DFT results

With DFT (PBEsol), we obtain for Pt3Mg2Cu in P-3m1 an electronic DOS in a window of about ±0.2 eV centered on the Fermi energy of 0.501 states/eV per atom, a GH of 54.24 GPa, an aggregate Young's modulus Y (VRH) of 146.3 GPa, an elastic constant C11 of 239.0 GPa, an elastic constant C12 of 111.7 GPa and an elastic constant C13 of 117.6 GPa.
Calculations on Pb5Si3 in Pm with DFT (PBEsol) yield a formation energy per atom of 0.5 eV/atom.
Experimentally, unstrained WCo3 (P63/mmc) has a volume of 11.69 Å³/atom (diffraction). With r2SCAN meta-GGA, we obtain for χ-WCo3 (under uniaxial strain of -1% in the [0001] direction) a mean atomic volume of 11 Å³ per atom.
With WC, we obtain for MgZn3SeTe2S in Pm a directionally averaged hole effective mass (harmonic mean) of 0.237 m_0.
With DFT (PBEsol), we obtain for CsAgSnCl6 in P312 an elastic constant C33 of 16.19 GPa, an elastic constant C44 of 5.77 GPa, an isotropic Poisson ratio (VRH) of 0.366, a polycrystalline longitudinal elastic wave velocity vl of 2.525 km/s, an isotropic aggregate VS of 1.160 km/s and a Debye temperature (elastic) of 120.8 K.
With optB88-vdW, we obtain for InGa2Si in Pmmm (at the lattice parameters of InGa2Al) a calculated VBM–CBM gap of 0.0 eV.
Calculations on chalcopyrite CuAlTe2 (biaxially strained by -0.8% in the (001) plane) with PBEsol+D3 yield an E_strained − E_unstrained of -0.102 meV per atom and a ⟨σ∥⟩ (tension positive) of -0.512 GPa.
Calculations on InAl2P2Sb in I-4m2 with DFT (PBEsol) (remark: doubtful) yield a static dielectric constant of 13.
With HSE06 hybrid DFT, we obtain for Cd6SeS3Te2 in C2 a distance from sulfur to the closest atom in its first coordination shell of 2.572 angstrom and a distance from sulfur to the furthest atom in its first coordination sphere of 2.591 angstrom.
Calculations on Ru3As7P5 in P1 (under uniaxial strain of +1% in the [010] direction) with PBE0 yield a calculated VBM–CBM gap of 2.0 eV.
With HSE06 hybrid DFT, we obtain for Sr4PBiO in I4mm a calculated VBM–CBM gap of 1.7 eV.
Calculations on ordered Zn0.25Hg0.75Te in Amm2 with r2SCAN meta-GGA yield a ρ_calc of 6.883 g/cc, an average nearest-neighbor distance of 2.745 angstrom, a unit-cell parameter a of 4.570 angstrom, a lattice parameter b of 11.33 angstrom, a c-axis lattice parameter of 10.97 angstrom and an average Te-site bond length (4 nearest neighbors) of 2.806 angstrom.
Calculations on HfAu2 in I4/mmm with DFT-LDA yield a mean atomic volume of 17 Å³ per atom.
With DFT (PBEsol), we obtain for CrRu in Pm-3m a unit-cell parameter a of 2.943 angstrom, a ρ_calc of 9.969 g/cc, an average nearest-neighbor distance of 2.549 angstrom and an average distance between Cr and its 8 nearest neighbours of 2.549 angstrom.
Calculations on Hf3TiCN3 in Pmmm with DFT-LDA yield a formation energy per atom of -2.1 eV/atom.
Calculations on NaZnBi in P6_3mc with r2SCAN meta-GGA yield an electronic DOS in a window of about ±0.2 eV centered on the Fermi energy of 0.025 states/eV per atom.
Calculations on CsScTe2 in R-3m with DFT (PBEsol) yield an electron effective mass of 0.49 m_0.
With CAM-B3LYP, we obtain for ZnGePAs in Cc a GH of 54.51 GPa, an aggregate Young's modulus Y (VRH) of 132.8 GPa, an isotropic Poisson ratio (VRH) of 0.218, a polycrystalline longitudinal elastic wave velocity vl of 5.655 km/s, an isotropic aggregate VS of 3.394 km/s and a Debye temperature (elastic) of 402.6 K.
With rigid-ion Morse (force field), we obtain for Sr2SiGeO6 in P21 a mean atomic volume of 16 Å³ per atom.
With r2SCAN meta-GGA, we obtain for LiZrRhSn in F-43m a formation energy per atom of -0.8 eV/atom.
With r2SCAN meta-GGA, we obtain for NaYO2 in P6_3/mmc (under uniaxial strain of +2% in the [11-20] direction) a minimum optical phonon frequency ω_min at the Γ point (imaginary modes negative) of 30.27 cm⁻¹, an orientationally averaged electronic relative permittivity εr,∞ of 3.337 and a long-wavelength index of refraction (isotropic average) of 1.827.
With HSE06 hybrid DFT, we obtain for In4GaP4As in I-4m2 (pressurized to 0.5 GPa) a unit-cell parameter a of 4.122 angstrom, a c-axis lattice parameter of 29.33 angstrom, a ρ_calc of 4.850 g/cc, an average nearest-neighbor distance of 2.512 angstrom, a distance from indium to the closest atom in its first coordination shell of 2.543 angstrom and a distance from indium to the furthest atom in its first coordination sphere of 2.602 angstrom.
Calculations on Ga2AlPAs2 in Cm with PET-OMat-S (machine-learned potential) yield a minimum optical phonon frequency ω_min at the Γ point (imaginary modes negative) of 82.23 cm⁻¹, an average κL at 300 K of 26.50 W/(m·K) and an average κL at 300 K (isotopically pure) of 26.93 W/(m·K).
Calculations on CaAl2Ge2O8 in P-3 with SevenNet-l3i5 (machine-learned potential) yield an incompressibility of 87 GPa.